At the AMSET without the carriers' screening of phonons (r2SCAN's bands fitted to HSE06's, with spin-orbit coupling) level, orthorhombic Cd1 Ge1 In2 N4 (#31) (temperature: 300, bands: hse06, carriers: holes, doping: 19) shows an AMSET hole drift mobility at T = 300 K of 40 cm²/Vs, a second-best-axis μ_p at 300 K computed with AMSET of 27 cm²/Vs, a Fröhlich scattering fraction for holes in the impurity-free crystal at 300 K of 76 %, a Fröhlich scattering rate for holes in the pristine material at 300 K of 26.1 per ps, a hole mobility at p = 10¹⁹ cm⁻³ and 300 K (AMSET) of 19 cm²/Vs and an AMSET electrical conductivity at 300 K for a hole concentration of 10¹⁹ cm⁻³ of 31 S/cm.
According to DFT (PBEsol), rhombohedral C1 Hf4 N3 (#166) has a phonon-limited electrical resistivity at 300 K in the lowest-resistivity direction of 11.88 uOhm cm, a ρ_max/ρ_min over crystal directions of 1.31, a ρ_ph(77 K) from Ziman's resistivity formula of 1.49 uOhm cm, a temperature coefficient of the phonon-limited resistivity at 300 K of 0.432 % per K, a τ_Drude(300 K) of 7.0 fs and a plasma frequency (PBEsol) of 7.37 eV.
According to PET-MAD, in a cluster expansion on structures that the potential relaxed and DFT didn't, trigonal Au1 Pd1 Tl2 (#164) (pair: Au Pd) has an order–disorder transition temperature from an MLIP-based cluster expansion of 300 K, an onset temperature of the fully disordered phase (ML-potential cluster expansion) of 310 K, a cluster-expansion antisite content at 1000 K based on a machine-learning force field of 50 % and an ordering energy ΔE_ord (CE trained on ML potential energies) of 9 meV per atom.
According to derived from Eliashberg theory (on r2SCAN's linear response, with PBEsol's spin-orbit correction), hexagonal Al3 Ge2 Ir1 Sc3 (#189) has a J_d (clean limit) of 0.00 MA/cm².
At the r2SCAN meta-GGA level, orthorhombic Ba1 In1 (#63) shows an electron–phonon coupling constant times mean square phonon energy (r2SCAN, including any spin–orbit correction) of 22 meV² and a logarithmic average phonon frequency ω_log in r2SCAN, including any spin-orbit correction of 7.9 meV.
According to r2SCAN+rVV10, GaAlSnTe (Cc) has a magnetization M of 0.00 μB/atom.
At the DD-r2SCANH with spin-orbit coupling level, Be2GeSiP4 (I-4) shows a calculated band gap of 1.60 eV.
According to r2SCAN, with independent particles, Ca2Rh3Bi5 (Cmc21) has a 248 nm k value of the film of 2.44 and a film n at 248 nm of 1.84.
At the DFT (PBEsol) level, ErCoC (P42/mmc) shows a bulk elastic modulus of 157 GPa.
According to HSE06+D3, tetragonal Hg1 S2 Zn1 (#115) has a calculated minimum direct band gap of 1.64 eV, a calculated E_gap with SO coupling of 1.63 eV, a theoretical density of 6.26 g/cc and an E_compound − E_competing phases of 18 meV per atom.
According to r2SCAN meta-GGA, orthorhombic Gd2 Hf1 O5 (#63) has a shear modulus of 45 GPa and an E-modulus of 122 GPa.
At the an independent-particle absorption spectrum (r2SCAN, shifted to HSE06's gap) level, tetragonal Ge1 Hg1 K2 Te4 (#121) shows a calculated absorption onset offset E_onset − E_g of 0.44 eV, a birefringence Δn at 589 nm of 0.885 and a n(589 nm) of 3.27.
At the HSE06, on the structure from r2SCAN+U+rVV10 level, Mn3Fe4V6O24 (P-1) shows a high-frequency dielectric constant ε_∞ of 4.59.
At the DD-r2SCANH with spin-orbit coupling level, rhombohedral Cu3 Sc1 Se3 (#148) shows a calculated band gap of 1.41 eV.
According to DFT (PBEsol), Hf3NbAl2C2 (P3m1) has a shear modulus of 113 GPa and an E-modulus of 272 GPa.
According to DFT (PBEsol), Ho6ZnS4 (Cmcm) has a f-electron excitation energy to the unoccupied bands in the Hubbard-I approximation of 5.6 eV.
At the HSE06 hybrid DFT level, monoclinic Te4 Zr1 (#11) shows a calculated band gap of 0.65 eV.
According to r2SCAN meta-GGA, rocksalt AgF (spin polarisation off) has a formation energy of -1.12 eV atom⁻¹. When AgF (NaCl type, Fm-3m) is measured, the formation enthalpy is -48.5 kcal/mol (298 K).
According to r2SCAN+rVV10, harmonic, orthorhombic La5 O2 Zn2 (#46) has an RMS displacement of Zn along one axis at 298 K (r2SCAN) of 0.142 Å.
According to HSE06 hybrid DFT, HfV2O6 (Pbcn) (temperature: 300) (remark: without scattering by spins) has a BTE-calculated κ_latt in the direction of easiest heat flow at 300 K (DFT-HSE06) of 3.58 W m-1 K-1, an average lattice thermal conductivity without isotope scattering at 300 K from the Boltzmann transport equation using HSE06 of 3.15 W m-1 K-1, an a-axis lattice thermal conductivity at 300 K (BTE, HSE06) of 2.85 W m-1 K-1, a κ_ph,b (300 K, HSE06 BTE) of 2.99 W m-1 K-1 and a HSE06 κ_ph(300 K) along the crystallographic c axis from the Peierls–Boltzmann equation of 3.58 W m-1 K-1.
At the r2SCAN meta-GGA level, orthorhombic Ag2 O3 Si1 (#19) shows a volume of 13.4 Å³/atom. Experiment gives it a volume of 13.35 Å³/atom (diffraction).
According to r2SCAN+rVV10, Ba2Mn2As2O (P63/mmc) has a theoretical density of 5.49 g/cc, an E_compound − E_competing phases of 64 meV per atom and a cohesive energy of the solid of 4.39 eV atom⁻¹.
According to r2SCAN meta-GGA, hexagonal Ge3 Mg2 O8 (#186) has a formation energy of -2.17 eV atom⁻¹.
According to HSE06 hybrid DFT, rhombohedral Ag1 Hf4 N3 (#166) has a calculated band gap of 0.00 eV.